silver antimonide Ag8Sb in I4/mmm, (100) face, 17.4 Å film
functional: PBEsol
surface energy: 1.07 J/m²

indium selenide In3Se2 in R-3m, (10-11) face, 7.0 Å film
functional: PBEsol
surface energy: 0.54 J/m²

ZrNb2Al intermetallic in P4/mmm
functional: r2SCAN+SOC
density of states within about 0.4 eV of the Fermi level: 0.894 states/eV per atom

strontium beryllium nitride SrBe2N2 in I4/mcm, (101) face, 8.9 Å film
functional: SG4
calculated smallest direct gap: 1.845 eV

indium gallium aluminum phosphide In2GaAl3P6 in Pm, neutral phosphorus vacancy (next to 3 Al and 1 Ga), 24-atom cell
functional: r2SCAN
calculated widest gap near the Fermi level: 0.299 eV
calculated gap between filled and empty levels: 0.000 eV

beta-bismuth orthotantalate, nickel-on-tantalum substitution (site 1 of 2), 1 in 4
functional: HSE06
calculated widest gap near the Fermi level: 1.937 eV
calculated gap between filled and empty levels: 0.997 eV
net spin moment of the cell: 1 μB
largest spin moment on one atom: 0.339 μB
experimental value: undoped BiTaO4 (P-1): band gap = 3.06 eV (powder, UV-vis diffuse reflectance)

strontium calcium zinc silicide SrCa2Zn2Si2 in R-3m
functional: PBEsol
formation energy: -0.40 eV per atom

kagome-staircase nickel orthovanadate
functional: vdW-DF-cx
remark: doubtful: it includes the strain energy of another functional's geometry
formation energy: -1.75 eV per atom

InAlSe2 in C2/c, (001) surface, 17.2 Å film
functional: LDA
ionization energy: 4.99 eV

EuIr2Si2 in I4/mmm
functional: PBEsol
calculated band gap: 0.00 eV
experimental value: band gap = 0 eV (a metal, no gap)

AgMnSe2 in P-3m1, neutral Se vacancy, 36-atom cell, from the pure elements
functional: LDA
remark: doubtful: it includes the strain energy of another functional's geometry
formation energy: 1.46 eV

cadmium zinc tin oxide Cd3ZnSn2O8 in Imm2, gallium-on-tin substitution, 1 in 4
functional: r2SCAN+D3(BJ)
net spin moment of the cell: 1 μB
largest spin moment on one atom: 0.175 μB

Ti2W intermetallic in I4/mmm, neutral tungsten vacancy, 27-atom cell, Ti-rich
functional: PBEsol
formation energy: 2.12 eV

FeCoPt4Ni2 intermetallic in I4/mmm, (100) face, 3.8 Å film
functional: HSE06
remark: doubtful: it includes the strain energy of another functional's geometry
surface energy: 2.06 J/m²

In6CPN in P-1
functional: HSE06
density of states within about 0.4 eV of the Fermi level: 0.196 states/eV per atom

TiSiO4 (titanium orthosilicate) in Cmmm, (010) face, 6.3 Å film
functional: PET-OMAD-S (machine-learned potential)
surface energy: 0.83 J/m²

scandium aluminum telluride ScAlTe3 in R-3
functional: SCAN+rVV10
formation energy: -0.83 eV per atom

ScRbGeBr6 in P312
functional: HSE06
calculated band gap: 3.86 eV

PbSnS2 in C2/m, (010) surface, 4.1 Å film
functional: PBEsol
ionization energy: 4.75 eV

3C-gallium monophosphide
functional: r2SCANh
calculated widest gap near the Fermi level: 2.304 eV
calculated gap between filled and empty levels: 2.304 eV
experimental value: band gap = 2.26 eV (300 K)

Fe3LaB4O12 in R32, neutral iron vacancy, 40-atom cell
functional: PBEsol
remark: not the ground state
net spin moment of the cell: 21.94 μB
largest spin moment on one atom: 3.791 μB

NbMoW2 in Imm2
functional: MACE-MPA-0 (machine-learned potential)
shear modulus (Hill average): 119.2 GPa
Young's modulus (Hill average): 317.5 GPa
highest zone-centre vibration of the computed cell: 250.1 cm⁻¹
energy of mixing from NbMo3 and NbW3 in the Immm structure: 8.941 meV/atom
Poisson's ratio (Hill average): 0.331
longitudinal speed of sound in a polycrystal: 5.790 km/s

Ca2Au3InGa4 intermetallic in P-4m2, cadmium-on-gallium substitution (site 1 of 3), 25% Cd
functional: r2SCAN
lattice constant a: 4.272 Å
lattice constant c: 11.75 Å
mean distance from the doped site to its 4 nearest neighbours: 2.750 Å
change in volume per atom: 3.585 %

NaNpCO5 in Pmn21, neutral Na interstitial, 32-atom cell
functional: HLE16
net spin moment of the cell: 9.002 μB
largest spin moment on one atom: 2.822 μB

AuGeP2 in I-42d, neutral Ge-on-P antisite, 32-atom cell
functional: WC
density of states within about 0.4 eV of the Fermi level: 0.389 states/eV per atom

B4 zinc monoxide, selenium-on-zinc substitution, 1 in 18
functional: evGW0@r2SCAN
calculated widest gap near the Fermi level: 1.924 eV
calculated gap between filled and empty levels: 1.924 eV
experimental value: undoped ZnO (wurtzite, P63mc): band gap = 3.37 eV (bulk)

MnPbZnMgO6 in R3
functional: PBEsol
density: 6.858 g/cm³
mean distance to the nearest neighbour: 1.953 Å
lattice constant a: 5.223 Å
lattice constant c: 13.77 Å
mean distance from Mg to its 6 nearest neighbours: 2.103 Å
mean distance from Zn to its 6 nearest neighbours: 2.119 Å

HfTeSe4, Br substituting for Se (next to 2 Hf and 1 Te) in a sheet, 1 in 24
functional: optPBE-vdW
remark: doubtful
work function: 4.70 eV

RuNi2Cu2 intermetallic in R-3m, (10-11) face, 4.4 Å film
functional: MACE-MPA-0 (machine-learned potential)
surface energy: 1.89 J/m²

elemental silicon-III, substitutional vanadium atom, 1 in 64
functional: r2SCAN
remark: doubtful: the moment doesn't fit the electron count, so bands are partly filled on this k-mesh
calculated gap between filled and empty levels: 0.000 eV

OsTlO3 in R-3, (10-11) surface, 9.0 Å film
functional: HSE06
electron affinity: 3.58 eV

magnesium chromium tungsten nitride Mg6CrWN8 in Cm
functional: LDA
calculated band gap: 1.59 eV